Computed values

Within sX-LDA, monoclinic HfO2 (P21/c) is found to have a computed smallest direct gap of 5.312 eV. Measurements on it find a smallest direct gap of 5.61 eV (monoclinic, powder, 300 K, diffuse reflectance).

Within DFT (PBEsol), the (110) surface of BaAg3Sb2 (C2/m) (13.2 Å film) is found to have an E_surf of 0.65 J m⁻².

Within HSE06 hybrid DFT, a manganese-on-vanadium substitution in V₂Ru₃ (I4/mmm, #139) (1 in 10) is found to have a density of states N(E) averaged over approximately EF ± 0.4 eV of 0.383 states/eV per atom, a spin polarisation near the Fermi level of 15.88 %, a net spin magnetization integrated over the cell of 5.074 μB and a largest local magnetic moment (spin contribution) of 4.061 μB.

The (11-20) surface of MnCuGa (P-6m2) (6.1 Å film) was studied in DFT (PBEsol), where its density of states N(E) averaged over approximately EF ± 0.2 eV equals 0.665 states/eV per atom, its spin polarisation near the Fermi level equals -39.00 % and its largest local magnetic moment (spin contribution) equals 3.362 μB.